Simulation summary

formula & space group & functional & result & measured \\
\hline
lead metaantimonate & Pmma & DFT-HSE06 & computed band gap 3.3 eV & PbSb2O6 (P-31m): optical gap = 3.54 eV (taking the edge as indirect, at an unstated temperature, by diffuse reflectance, on a powder) \\
Nb5Fe & P4/mmm & PET-OMat-S (machine-learned potential) & shear modulus (Hill average) 27.75 GPa; Young's modulus (Hill average) 79.26 GPa; elastic constant C11 247.6 GPa; elastic constant C12 156.9 GPa; elastic constant C13 143.7 GPa; elastic constant C33 266.9 GPa & - \\
rock-salt GaAs & Fm-3m & r²SCAN+SOC & volume 19 Å³/atom & GaAs (F-43m): volume = 22.59 Å³/atom (diffraction) \\
CoAuCu2In8 & I4/mmm & DFT-PBEsol & lowest optical phonon at the zone centre (negative if imaginary) 65.26 cm⁻¹ & - \\